Simulation summary

| crystal | symmetry | case | method | remark | result | measured |
|---|---|---|---|---|---|---|
| A15 Ti3Ir | #223 | - | OFR2 | - | DOS near EF (about ±0.2 eV) 1.342 states/eV per atom | - |
| Cu | - | - | AM05 | - | DOS near EF (about ±0.2 eV) 0.299 states/eV per atom; Fermi-surface average of vF 10.82 10⁵ m/s | - |
| Sn3Se4Te2 | #156 | - | HSE06+D3(BJ) | - | DOS near EF (about ±0.2 eV) 0.372 states/eV per atom | - |
| CaTiPt6 | #123 | - | DFT-PBEsol | - | DOS near EF (about ±0.2 eV) 0.702 states/eV per atom | - |
| Hf3BN2 | #71 | - | DFT-r2SCAN | - | DOS near EF (about ±0.2 eV) 0.203 states/eV per atom | - |
| Pb2CrReO6 | #225 | - | DFT-r2SCAN | doubtful | DOS near EF (about ±0.2 eV) 0.254 states/eV per atom; spin polarisation in the vicinity of the Fermi level -100 %; maximum local spin moment 2.597 μ_B | - |
| Co6SiSb | #123 | under uniaxial strain of -0.75% in the [001] direction | DFT-PBEsol | - | DOS near EF (about ±0.2 eV) 1.423 states/eV per atom; spin polarisation in the vicinity of the Fermi level -32.82 %; maximum local spin moment 0.620 μ_B; magneto-crystalline anisotropy energy per atom (positive values indicate an easy axis) 0.017 meV atom⁻¹; MAE density (easy axis if positive) 0.250 MJ/m³; orbital part of the moment on the most strongly magnetic element 0.014 μ_B | - |
| Na4Si3Ge | #25 | +0.5% (010) biaxial strain | DFT (LDA) | - | DOS near EF (about ±0.2 eV) 0.268 states/eV per atom | - |
| Nb3MoAs6 | #8 | under an applied pressure of 3 GPa | DFT-PBEsol | - | DOS near EF (about ±0.2 eV) 0.335 states/eV per atom | - |
| Cs2RbRhO6 | Fm-3m | - | r2SCAN-L | doubtful: the average over energy may be far from the value at the Fermi level itself, and can even change the other way | DOS near EF (about ±0.2 eV) 1.428 states/eV per atom | - |
| Ta7Cr | #139 | in the V7Cr lattice | DFT-r2SCAN | - | DOS near EF (about ±0.2 eV) 0.832 states/eV per atom; Voigt–Reuss–Hill shear modulus 119.2 GPa; E_Hill 332.3 GPa; elastic constant C11 675.3 GPa; elastic constant C12 463.1 GPa; elastic constant C13 436.4 GPa | - |
| La2Li3AlGe4 | #115 | in the La2Li3AlSn4 lattice | DFT-PBEsol | - | DOS near EF (about ±0.2 eV) 0.158 states/eV per atom | - |
| LaFeO3 | #74 | -0.8% (001) biaxial strain | DFT-PBEsol | - | DOS near EF (about ±0.2 eV) 0.541 states/eV per atom; spin polarisation in the vicinity of the Fermi level -64.72 %; maximum local spin moment 2.410 μ_B | unstrained LaFeO3 (Pnma): ordered moment = 4.4 μB (for Fe, 110 K, neutron powder diffraction) |
| InYTe2 | Cccm | - | DFT-HSE06 | - | DOS near EF (about ±0.2 eV) 0.286 states/eV per atom | - |
| Mo5Ag2 | #12 | - | DFT-r2SCAN | - | DOS near EF (about ±0.2 eV) 0.672 states/eV per atom | - |
| Hf4WN4 | #87 | +1.2% (100) biaxial strain | DFT-r2SCAN | - | DOS near EF (about ±0.2 eV) 0.156 states/eV per atom; direction-averaged in-plane stress σip (positive for tension) 6.178 GPa | - |
| Sc2GeAt2 | #166 | - | rev-vdW-DF2 | - | DOS near EF (about ±0.2 eV) 0.166 states/eV per atom | - |
| ScCr5 | C2/m | - | DFT-r2SCAN | - | DOS near EF (about ±0.2 eV) 0.844 states/eV per atom; Voigt–Reuss–Hill shear modulus 70.93 GPa; E_Hill 189.6 GPa; Poisson's ratio (Voigt–Reuss–Hill average) 0.336; longitudinal wave velocity of the polycrystalline aggregate 6.576 km s⁻¹; aggregate shear-wave velocity VS 3.266 km s⁻¹ | - |
| Sc2AsBi | P4/mmm | - | DFT-HSE06 | - | DOS near EF (about ±0.2 eV) 0.081 states/eV per atom | - |
| In3Ag2Co2Sb3 | #156 | in the In3Cu2Co2Sb3 lattice | optPBE-vdW | - | DOS near EF (about ±0.2 eV) 0.530 states/eV per atom | - |
| Cu7Cd | Fm-3m | - | DFT-PBEsol | - | DOS near EF (about ±0.2 eV) 0.312 states/eV per atom | - |
| 2H-TaS2 | - | under uniaxial strain of +1.2% in the [1-100] direction | OFR2 | - | DOS near EF (about ±0.2 eV) 0.801 states/eV per atom | - |
| TiS | P-6m2 | +1.6% biaxial strain in the (11-20) plane | r2SCAN+rVV10 | - | DOS near EF (about ±0.2 eV) 0.158 states/eV per atom; Fermi-surface average of vF 2.338 10⁵ m/s | - |
| Ti3Te4 | #166 | - | r2SCAN+rVV10 | - | DOS near EF (about ±0.2 eV) 0.811 states/eV per atom | - |